tetragonal B$_{2}$Fe$_{2}$La$_{3}$N$_{3}$ (I4/mmm) by r2SCAN => length of lattice vector a 3.670 Å, unit-cell parameter c 21.43 Å, density 6.812 g/cm³, mean nearest-neighbour distance 2.068 Å, minimum interatomic distance 1.443 Å
monoclinic copper cadmium germanium selenide (Cu$_{2}$CdGeSe$_{4}$) (Pc) by r2SCAN => length of lattice vector a 6.636 Å, cell parameter along the b axis 6.988 Å, unit-cell parameter c 10.38 Å
hexagonal BrLa$_{5}$Sn$_{3}$ (P6$_{3}$/mcm) by r2SCAN => length of lattice vector a 9.720 Å, unit-cell parameter c 7.022 Å; vs lab value: a = 9.637, c = 6.931 Å
Ag13In3 (Amm2), Sn substituting for In (next to 11 Ag and 1 In), 1 in 6 by r2SCAN => length of lattice vector a 8.317 Å, cell parameter along the b axis 8.352 Å, unit-cell parameter c 8.375 Å, ⟨d$_{NN}$⟩ (dopant site, 12-fold coordination) 2.981 Å, ΔV/V (per-atom volumes) 0.264 %
orthorhombic AsNa$_{2}$O$_{4}$Rb (I222) by r2SCAN => length of lattice vector a 5.784 Å, cell parameter along the b axis 5.786 Å, unit-cell parameter c 7.466 Å, density 3.594 g/cm³, mean nearest-neighbour distance 2.005 Å, As–neighbour distance averaged over the 4 closest atoms 1.708 Å
monoclinic potassium germyl (KGeH$_{3}$) (P2$_{1}$/m), Ge-site Sn, 1 in 6 by HSE06 => length of lattice vector a 4.872 Å, cell parameter along the b axis 5.490 Å, unit-cell parameter c 7.043 Å, ⟨d$_{NN}$⟩ (dopant site, 3-fold coordination) 1.803 Å, ΔV/V (per-atom volumes) 2.255 %
orthorhombic GeIrTi (Pnma) by r2SCAN => length of lattice vector a 6.295 Å, cell parameter along the b axis 3.943 Å, unit-cell parameter c 7.362 Å; vs lab value: a = 6.267, b = 3.944, c = 7.362 Å (polycrystal, 295 K, powder XRD, on the paper's own axes)
cubic MnNbRuTi (F$\bar{4}$3m) by r2SCAN => length of lattice vector a 6.133 Å, density 8.547 g/cm³, mean nearest-neighbour distance 2.655 Å, minimum interatomic distance 2.655 Å
tetragonal Mg$_{8}$YZn$_{4}$ (I4/mmm) by r2SCAN => length of lattice vector a 9.740 Å, unit-cell parameter c 5.409 Å
orthorhombic Ca$_{2}$MnN$_{4}$W (Pmn2$_{1}$) by HSE06 => length of lattice vector a 7.097 Å, cell parameter along the b axis 6.342 Å, unit-cell parameter c 5.498 Å
tetragonal CuNiP$_{2}$Sr (I$\bar{4}$m2) by r2SCAN => length of lattice vector a 4.044 Å, unit-cell parameter c 9.678 Å, density 5.704 g/cm³, mean nearest-neighbour distance 2.502 Å, minimum interatomic distance 2.350 Å
tetragonal CsNa$_{2}$SbSe$_{4}$ (I$\bar{4}$2m) by r2SCAN => length of lattice vector a 7.694 Å, unit-cell parameter c 9.174 Å
monoclinic arsenic telluride, As-site Ag (6-fold site), 1 in 12 by r²SCAN+D3(BJ) => length of lattice vector a 14.44 Å, cell parameter along the b axis 4.006 Å, unit-cell parameter c 9.993 Å, ⟨d$_{NN}$⟩ (dopant site, 6-fold coordination) 2.899 Å, ΔV/V (per-atom volumes) -1.566 %
cubic AgLaPt$_{4}$ (F$\bar{4}$3m), Pt-site Cu, 1 in 16 by r2SCAN => length of lattice vector a 7.617 Å, ⟨d$_{NN}$⟩ (dopant site, 6-fold coordination) 2.634 Å, ΔV/V (per-atom volumes) -0.812 %
pseudobrookite magnesium dititanate by r2SCAN => length of lattice vector a 3.729 Å, cell parameter along the b axis 9.725 Å, unit-cell parameter c 10.01 Å; vs lab value: a = 3.745, b = 9.728, c = 9.99 Å (diffraction, on the paper's own axes)
tetragonal InLa$_{2}$MgN (P4/mmm), Mg-site Fe, 1 in 6 by r2SCAN => length of lattice vector a 5.212 Å, unit-cell parameter c 4.370 Å, ⟨d$_{NN}$⟩ (dopant site, 2-fold coordination) 1.952 Å, ΔV/V (per-atom volumes) -1.165 %
orthorhombic HfMoSi (Pnma) by r2SCAN => length of lattice vector a 6.935 Å, cell parameter along the b axis 3.482 Å, unit-cell parameter c 8.174 Å, density 10.18 g/cm³, mean nearest-neighbour distance 2.578 Å, Hf–neighbour distance averaged over the 9 closest atoms 2.876 Å
monoclinic Ba$_{3}$Ga$_{2}$Si$_{4}$ (C2/m) by r2SCAN => length of lattice vector a 12.60 Å, cell parameter along the b axis 4.199 Å, unit-cell parameter c 8.877 Å, density 4.696 g/cm³, mean nearest-neighbour distance 2.757 Å, cell angle beta (conventional cell) 90.48 °
tetragonal Co$_{4}$PdTi$_{5}$ (P4/mmm) by PBEsol => length of lattice vector a 2.889 Å, unit-cell parameter c 15.77 Å
monoclinic BiCsN (C2/m), N-site As, 1 in 8 by r2SCAN => length of lattice vector a 9.524 Å, cell parameter along the b axis 5.431 Å, unit-cell parameter c 9.378 Å, average distance from the dopant site to its nearest neighbor 1.699 Å, ΔV/V (per-atom volumes) 2.566 %
trigonal Mo$_{3}$S$_{4}$Se$_{4}$Ti (P3m1) by r²SCAN+D3(BJ) => length of lattice vector a 3.272 Å, unit-cell parameter c 25.21 Å
h-gallium telluride by rVV10 => length of lattice vector a 4.162 Å, unit-cell parameter c 16.90 Å; vs lab value: a = 4.06, c = 16.96 Å (GaS type)
monoclinic GeMo$_{5}$Nb$_{6}$ (C2/m), Mo-site Ta (site 3 of 3), 1 in 10 by r2SCAN => length of lattice vector a 7.914 Å, cell parameter along the b axis 13.67 Å, unit-cell parameter c 4.541 Å, ⟨d$_{NN}$⟩ (dopant site, 14-fold coordination) 2.993 Å, ΔV/V (per-atom volumes) 0.554 %
WMo2Se2Te4 (P-6m2), P substituting for Te (site 2 of 2), 1 in 16 by r²SCAN+rVV10 => length of lattice vector a 3.442 Å, unit-cell parameter c 21.41 Å, ⟨d$_{NN}$⟩ (dopant site, 3-fold coordination) 2.368 Å, ΔV/V (per-atom volumes) -1.092 %
Pb3SSeTe (No. 44), In-on-Pb substitution (site 3 of 3), 16.7% In by r2SCAN => length of lattice vector a 4.360 Å, cell parameter along the b axis 6.280 Å, unit-cell parameter c 13.03 Å, ⟨d$_{NN}$⟩ (dopant site, 6-fold coordination) 3.055 Å, ΔV/V (per-atom volumes) -1.945 %
MgCd2HgTe4 (P3m1) by HSE06 => length of lattice vector a 4.625 Å, unit-cell parameter c 15.11 Å, density 5.697 g/cm³, mean nearest-neighbour distance 2.827 Å, minimum interatomic distance 2.807 Å
Ag7In3 (C2/m) by r2SCAN => length of lattice vector a 15.12 Å, cell parameter along the b axis 4.263 Å, unit-cell parameter c 5.922 Å, density 9.784 g/cm³, mean nearest-neighbour distance 2.913 Å, cell angle beta (conventional cell) 102.0 °
monoclinic AlIn$_{2}$N$_{7}$Sc$_{4}$ (Cm) by r2SCAN => length of lattice vector a 13.86 Å, cell parameter along the b axis 3.182 Å, unit-cell parameter c 7.771 Å
HfTaSe3Te (P3m1) by r²SCAN+D3(BJ) => length of lattice vector a 3.668 Å, unit-cell parameter c 12.78 Å
tetragonal AuCrPt$_{2}$ (P4/mmm), Pt-site Zn, 1 in 16 by PBEsol => length of lattice vector a 3.932 Å, unit-cell parameter c 3.876 Å, ⟨d$_{NN}$⟩ (dopant site, 12-fold coordination) 2.758 Å, ΔV/V (per-atom volumes) -0.056 %
cubic AgF$_{6}$GeTl (F$\bar{4}$3m), Ge-site vanadium, 1 in 4 by PBEsol => length of lattice vector a 8.467 Å, ⟨d$_{NN}$⟩ (dopant site, 6-fold coordination) 1.852 Å, ΔV/V (per-atom volumes) 0.132 %
hcp Al (P63/mmc), Ge substituting for Al, 3.12% Ge by r2SCAN => length of lattice vector a 2.815 Å, unit-cell parameter c 4.682 Å, ⟨d$_{NN}$⟩ (dopant site, 12-fold coordination) 2.842 Å, ΔV/V (per-atom volumes) 0.488 %